At the PBEsol level, tetragonal Fe$_{2}$Ni$_{3}$Pt (space group P4/mmm, #123) shows a lowest optical phonon frequency at Γ (imaginary shown as negative) of 85.27 cm-1. According to HSE06, hexagonal AlIn$_{2}$GaO$_{6}$ (space group P$\bar{6}$m2, #187) (same cell size and shape as ScIn$_{2}$GaO$_{6}$) has a computed smallest valence-to-conduction band gap at the same k-point of 3.159 eV. At the BEEF-vdW level, NaScCu2Cl6 (space group R-3) (remark: doubtful) shows a CBM effective mass of 3.60 mₑ. At the LDA level, tetragonal SrPbN$_{2}$ (space group I$\bar{4}$2d, #122) shows a computed smallest valence-to-conduction band gap at the same k-point of 0.338 eV. According to r2SCAN, Pt2AuZn3 (space group P4/mmm) has an a-axis lattice constant of 2.854 Å, a cell parameter along the c axis of 10.81 Å, a mass per unit volume of 14.77 g/cm3, an average nearest-neighbor distance of 2.675 Å, a shortest Au–neighbor distance in the first coordination shell of 2.806 Å and a maximum first-shell Au–neighbour separation r$_{max}$ of 2.854 Å. At the PBEsol+DMFT level, orthorhombic ZrTiW (space group Imma, #74) shows a computed electronic band gap of 0.00 eV. At the PBEsol level, KLaO2 (space group R3m) shows a stiffness matrix element C11 of 158.9 GPa, a stiffness matrix element C12 of 55.75 GPa, a stiffness matrix element C13 of 18.59 GPa, a stiffness matrix element C33 of 109.1 GPa and a stiffness matrix element C44 of -2.58 GPa. According to PBEsol, orthorhombic Tl$_{2}$Au$_{2}$Se$_{3}$S (space group Amm2, #38) (remark: without LO-TO splitting) has a highest Γ-point phonon frequency of 302 cm-1. According to optB88-vdW, orthorhombic YNi$_{4}$Ga (space group Cmmm, #65) (same cell size and shape as YNi$_{4}$Si) has a D(E) averaged from about 0.2 eV below to about 0.2 eV above E$_{F}$ of 0.497 states/eV per atom. According to HSE06, HfWSe2Te2 (space group P3m1) (on the lattice of VWSe2Te2) has a computed electronic band gap of 0.00 eV. According to OFR2, hexagonal ordered Al$_{0.5}$In$_{0.5}$Ni (space group P6$_{3}$/mmc, #194) has a volume of 14.0 A^3/atom. At the HSE06 level, CuZnGa (space group P-62m) shows a D(E) averaged from about 0.2 eV below to about 0.2 eV above E$_{F}$ of 0.196 states/eV per atom. According to r2SCAN, KTaO3 (space group Pm-3m) (+3.6% shear strain between [110] and [001]) (remark: without LO-TO splitting) has a highest Γ-point phonon frequency of 547 cm-1. Measurements on unstrained KTaO3 (Pm-3m) find a highest zone-centre phonon of 546 cm⁻¹ (single crystal, 300 K, hyper-Raman scattering). At the LDA level, ZrMoSi2 (space group Pmm2) (remark: doubtful: it includes the strain energy of another functional's geometry) shows a formation energy per atom of -0.41 eV/atom. According to r²SCAN-L, orthorhombic AgInSn (space group Ima2, #46) has a D(E) averaged from about 0.4 eV below to about 0.4 eV above E$_{F}$ of 0.415 states/eV per atom and a mixing enthalpy with respect to I4/mcm AgIn$_{2}$ and I4/mcm AgSn$_{2}$ of -4.823 meV per atom. According to r²SCAN+rVV10, L12 VPd$_{3}$ has a D(E) averaged from about 0.2 eV below to about 0.2 eV above E$_{F}$ of 0.859 states/eV per atom, an average Fermi velocity of 2.916 10⁵ m/s, a spin polarization near the Fermi level of 63.62 % and a largest on-site spin moment of 1.652 Bohr magnetons.